Calculations on KVSe2 in R3m with PBEsol yield a volume per atom of 23 Å^3/atom.
With PBEsol, we obtain for Cd$_5$SSe$_2$Te$_2$ in No. 44 a volume per atom of 24 Å^3/atom.
With PBEsol, we obtain for Cu$_3$Ir$_3$V$_2$ in No. 115 a volume per atom of 13 Å^3/atom.
With r2SCAN, we obtain for In$_3$La in No. 221 a volume per atom of 27 Å^3/atom.
With PBEsol, we obtain for FeMnNiPt in No. 123 a volume per atom of 12 Å^3/atom.
With MACE-MPA-0 (machine-learned potential), we obtain for GaGeSbS4 in I-4m2 a volume per atom of 21 Å^3/atom.
With r2SCAN, we obtain for B2SbAs in Pm a volume per atom of 16 Å^3/atom.
With rev-vdW-DF2, we obtain for TaMo2ReS8 in Pmm2 (-1% biaxial strain in the (010) plane) a volume per atom of 18 Å^3/atom.
With Stillinger-Weber (force field), we obtain for zinc-blende GaN in No. 216 (under biaxial strain of +2.4% in the (001) plane) a volume per atom of 12 Å^3/atom. Experimentally, unstrained GaN (P63mc) has a volume of 11.52 Å³/atom (diffraction).
Calculations on HfN$_2$V in No. 187 with PBE yield a volume per atom of 10 Å^3/atom.
Calculations on O$_8$Sr$_3$V$_2$ in No. 166 (under uniaxial strain of +2.4% in the [0001] direction) with MACE-MPA-0 (machine-learned potential) yield a volume per atom of 15 Å^3/atom. Measurements on unstrained O8Sr3V2 (R-3m) find a volume of 14.10 Å³/atom (diffraction).
With PBEsol, we obtain for In3GaN4 in P3m1 a volume per atom of 14 Å^3/atom.
Calculations on HV$_2$ in No. 141 with PET-MAD-S 1.6 (machine-learned potential) yield a volume per atom of 10 Å^3/atom.
Calculations on AgCo$_7$O$_8$ in No. 166 (under uniaxial strain of -1.5% in the [0001] direction) with PBE yield a volume per atom of 10 Å^3/atom.
With GFN1-xTB (tight binding), we obtain for C$_2$Ge$_2$Si$_3$Ta in No. 156 (pressure: 6 GPa) a volume per atom of 14 Å^3/atom.
With GFN1-xTB (tight binding), we obtain for InGaN2 in P3m1 (+2.4% uniaxial strain along [1-100]) a volume per atom of 15 Å^3/atom.
With SevenNet-0 (machine-learned potential), we obtain for Al2B3N3P2 in Cm (at 15 GPa) a volume per atom of 9 Å^3/atom.
Calculations on AlGa$_2$N$_3$ in No. 71 (under uniaxial strain of -2% in the [100] direction) with PET-MAD-S 1.6 (machine-learned potential) yield a volume per atom of 9 Å^3/atom.
Calculations on Sn3GeSi2N8 in Pm with MACE-MPA-0 (machine-learned potential) yield a volume per atom of 14 Å^3/atom.
With GFN1-xTB (tight binding), we obtain for luzonite AlAs$_4$Ga$_3$ a volume per atom of 23 Å^3/atom.
With PET-MAD-S 1.6+D3(BJ) (machine-learned potential), we obtain for Hf$_3$N$_8$Si$_3$ in No. 146 (under uniaxial strain of +1.5% in the [0001] direction) a volume per atom of 12 Å^3/atom.
Calculations on BaLuNa$_3$Se$_4$ in No. 215 (under uniaxial strain of +1% in the [001] direction) with PET-MAD-S 1.6 (machine-learned potential) yield a volume per atom of 33 Å^3/atom.
With PBE, we obtain for AsHSr$_2$ in No. 123 a volume per atom of 27 Å^3/atom.
Calculations on Al$_2$TiW in No. 47 with EAM (force field) yield a volume per atom of 17 Å^3/atom.
With PBEsol, we obtain for rock-salt LaS a volume per atom of 24 Å^3/atom. In experiments on it, the volume is 25.08 Å³/atom (diffraction).
Calculations on AsBrMg$_2$ in No. 160 with PBE yield a volume per atom of 30 Å^3/atom.
Calculations on BaBiNaO$_6$Zr in No. 129 (under uniaxial strain of -1% in the [110] direction) with PBE yield a volume per atom of 15 Å^3/atom.
With EAM (force field), we obtain for Ta3W4Ag in Pm (at 10 GPa) a volume per atom of 16 Å^3/atom.
Calculations on fluorite-type CoSi2 in Fm-3m (-1.5% biaxial strain in the (001) plane) with PBEsol yield a volume per atom of 12 Å^3/atom. As measured, unstrained CoSi2 (Fm-3m) has a volume of 12.87 Å³/atom (diffraction).
With LDA, we obtain for GeSi$_2$ in No. 164 (under biaxial strain of +1% in the (0001) plane) a volume per atom of 21 Å^3/atom.
Calculations on β-MoSi2 in P6222 with PET-OMAD-S (machine-learned potential) yield a volume per atom of 13 Å^3/atom. In the lab, MoSi2 (I4/mmm) shows a volume of 13.42 Å³/atom (diffraction).
Calculations on HfO$_6$Sn$_2$Zr in No. 123 with PBEsol yield a volume per atom of 14 Å^3/atom.